Calculated properties

Formula	Symmetry	Functional	Volume [Å^3/atom]	measured
In2S3	R-3c	PBE	23	volume = 21.83 Å³/atom (diffraction)
Gd8CoAl3	P63mc	PBE+U	27	-